First-principles data

| Crystal | Space group | System | expt. | Functional | Result |
|---|---|---|---|---|---|
| trigermanium tetranitride | I-43d | C-for-N substitution, doped with 3.12% carbon | - | DFT (PBEsol) | a-axis lattice constant 6.824 Å; average bond length at the dopant site (3 nearest neighbors) 1.899 Å; change in cell volume per atom 0.501 % |
| ordered W0.75Mo0.25Te2 | Pm | - | - | PBE+D3(BJ) | a-axis lattice constant 6.276 Å; b-axis lattice constant 3.480 Å; c lattice constant 13.40 Å |
| GaBAs2 | P3m1 | - | - | DFT (PBE) | a-axis lattice constant 3.718 Å; c lattice constant 12.52 Å |
| CuPt-ordered InP0.5As0.5 | - | - | - | r2SCAN meta-GGA | a-axis lattice constant 4.247 Å; c lattice constant 20.81 Å; ρ_calc 5.142 g cm⁻³; average nearest-neighbor distance ⟨dNN⟩ 2.580 Å; shortest interatomic distance 2.559 Å |
| InGaAlN3 | Cm | - | - | DFT (PBE) | a-axis lattice constant 12.21 Å; b-axis lattice constant 3.290 Å; c lattice constant 7.835 Å |
| MgCu2 | R-3m | In-for-Mg substitution, 1-in-8 doping, with -1.5% equibiaxial strain parallel to (111) | - | DFT (PBEsol) | a-axis lattice constant 4.835 Å; c lattice constant 12.16 Å; average bond length at the dopant site (16 nearest neighbors) 2.903 Å; change in cell volume per atom -0.025 % |
| strontium disilicide | R-3m | - | SrSi2 (cubic, P4332): density 3.35 g/cm³ | DFT (PBEsol) | a-axis lattice constant 3.895 Å; c lattice constant 16.68 Å; ρ_calc 3.268 g cm⁻³; average nearest-neighbor distance ⟨dNN⟩ 2.700 Å; shortest interatomic distance 2.439 Å |
| ordered Ge0.5Si0.5O2 | P21 | - | - | DFT (PBE) | a-axis lattice constant 5.078 Å; b-axis lattice constant 5.117 Å; c lattice constant 7.144 Å |
| tungsten(IV) sulfide | - | freestanding sheet | - | DFT (PBEsol) | a-axis lattice constant 3.146 Å; average nearest-neighbor distance ⟨dNN⟩ 2.400 Å; distance between the outermost atomic planes 3.137 Å; avg. distance from S to its 3 NNs 2.400 Å |
| BaCaTi2O6 | P4mm | - | - | DFT (PBE) | a-axis lattice constant 3.890 Å; c lattice constant 8.633 Å |
| beryllium monoxide | P42/mnm | N-for-O substitution, doped with 6.25% nitrogen | - | DFT (PBEsol) | a-axis lattice constant 4.621 Å; c lattice constant 2.705 Å; average bond length at the dopant site (4 nearest neighbors) 1.701 Å; change in cell volume per atom 0.874 % |
| Ge3Si3N8 | P-6 | S substituting for N (next to 2 Ge and 1 Si), 1 in 16 | - | DFT (PBEsol) | a-axis lattice constant 7.834 Å; c lattice constant 2.996 Å; average bond length at the dopant site (3 nearest neighbors) 2.297 Å; change in cell volume per atom 1.301 % |
| Ge5Si7 | P1 | In substituting for Ge (site 5 of 5), 1 in 10 | - | DFT (PBEsol) | a-axis lattice constant 3.929 Å; b-axis lattice constant 6.811 Å; c lattice constant 10.46 Å; average bond length at the dopant site (4 nearest neighbors) 2.525 Å; change in cell volume per atom 1.863 % |
| ordered Si0.75Ge0.25O2 | P1 | - | - | r2SCAN meta-GGA | a-axis lattice constant 4.952 Å; b-axis lattice constant 7.084 Å; c lattice constant 7.190 Å |
| ThRhAl | P31m | Co-for-Rh substitution (next to 6 Al and 3 Th), 1 of 9 replaced | - | r2SCAN meta-GGA | a-axis lattice constant 7.152 Å; c lattice constant 4.137 Å; average bond length at the dopant site (9 nearest neighbors) 2.711 Å; change in cell volume per atom -0.790 % |
| wurtzite AlN | P63mc | Zn substituting for Al, 25% Zn | - | DFT (PBEsol) | a-axis lattice constant 3.120 Å; c lattice constant 5.127 Å; average bond length at the dopant site (4 nearest neighbors) 1.976 Å; change in cell volume per atom 2.568 % |
| ScIn3Al2N6 | P3m1 | - | - | DFT (PBE) | a-axis lattice constant 3.412 Å; c lattice constant 16.58 Å |
| n = 2 Ruddlesden–Popper Sr3Ti2O7 | - | - | a = 3.9, c = 20.4 Å (Ruddlesden-Popper) | DFT (PBE) | a-axis lattice constant 3.935 Å; c lattice constant 20.47 Å |
| Cd4SeTe3 | R3m | V substituting for Cd (site 1 of 4), 6.25% V | - | DFT (PBEsol) | a-axis lattice constant 4.520 Å; c lattice constant 44.11 Å; average bond length at the dopant site (4 nearest neighbors) 2.659 Å; change in cell volume per atom -0.762 % |
| silver diphosphide | P21/c | - | a = 6.217, b = 5.059, c = 7.806 Å (on the paper's own axes), density 5.01 g/cm³ | DFT (PBEsol) | a-axis lattice constant 6.139 Å; b-axis lattice constant 5.020 Å; c lattice constant 7.759 Å; ρ_calc 5.146 g cm⁻³; average nearest-neighbor distance ⟨dNN⟩ 2.282 Å; β angle of the conventional unit cell 113.6 degrees |
| InSbSeTe2 | R3m | - | - | rev-vdW-DF2 | a-axis lattice constant 4.222 Å; c lattice constant 29.29 Å; ρ_calc 6.289 g cm⁻³; average nearest-neighbor distance ⟨dNN⟩ 2.949 Å; average interlayer spacing 9.763 Å |
| SnGeSSe3 | P3m1 | - | - | r2SCAN+D3(BJ) | a-axis lattice constant 3.669 Å; c lattice constant 12.23 Å |
| zirconium(IV) selenide | P-3m1 | Lu-for-Zr substitution, 11.1% Lu doping, +0.75% biaxial strain in the (0001) plane | - | PBE+D3(BJ) | a-axis lattice constant 3.768 Å; c lattice constant 6.009 Å; average bond length at the dopant site (6 nearest neighbors) 2.767 Å; change in cell volume per atom -0.130 % |
| Ti2CN | R-3m | Mo-for-Ti substitution, doped with 12.5% molybdenum | - | DFT (PBEsol) | a-axis lattice constant 3.007 Å; c lattice constant 14.79 Å; average bond length at the dopant site (6 nearest neighbors) 2.144 Å; change in cell volume per atom 0.499 % |
| CdZnW2O8 | P2 | N substituting for O (site 2 of 4), 12.5% N | - | DFT (PBE) | a-axis lattice constant 4.961 Å; b-axis lattice constant 6.045 Å; c lattice constant 5.103 Å; average bond length at the dopant site (4 nearest neighbors) 2.233 Å; change in cell volume per atom 3.205 % |
| Cd6SSe5 | P3m1 | Te-for-Se substitution (site 3 of 5), 1 of 15 replaced | - | DFT (PBEsol) | a-axis lattice constant 4.292 Å; c lattice constant 21.03 Å; average bond length at the dopant site (4 nearest neighbors) 2.774 Å; change in cell volume per atom 1.107 % |
| MgCdSn2O6 | R3 | Sb-for-Cd substitution, 1 of 4 replaced | - | DFT (PBEsol) | a-axis lattice constant 5.439 Å; c lattice constant 14.43 Å; average bond length at the dopant site (6 nearest neighbors) 2.313 Å; change in cell volume per atom 1.528 % |
| Mg2ZnO3 | P-6m2 | In-for-Mg substitution (site 3 of 3), 1 of 16 replaced | - | r2SCAN meta-GGA | a-axis lattice constant 3.494 Å; c lattice constant 12.86 Å; average bond length at the dopant site (5 nearest neighbors) 2.150 Å; change in cell volume per atom 2.255 % |
| Ti2Ga2SnGe | P4mm | - | - | DFT (PBEsol) | a-axis lattice constant 4.044 Å; c lattice constant 6.475 Å |
| LiHg3 | P63/mmc | Cu-for-Li substitution, 1-in-6 doping, with +1.2% equibiaxial strain parallel to (0001) | - | DFT (PBEsol) | a-axis lattice constant 6.318 Å; c lattice constant 4.648 Å; average bond length at the dopant site (12 nearest neighbors) 3.034 Å; change in cell volume per atom -1.328 % |
| diiron trioxide | R-3c | - | Fe2O3 (trigonal, R-3c): density 5240 kg/m³ (293 K) | DFT (PBEsol) | a-axis lattice constant 4.700 Å; c lattice constant 13.21 Å; ρ_calc 6.295 g cm⁻³; average nearest-neighbor distance ⟨dNN⟩ 1.869 Å; shortest interatomic distance 1.869 Å |
| ordered Sn0.5Ge0.5 | P4/nmm | - | - | DFT (PBE) | a-axis lattice constant 3.715 Å; c lattice constant 6.935 Å |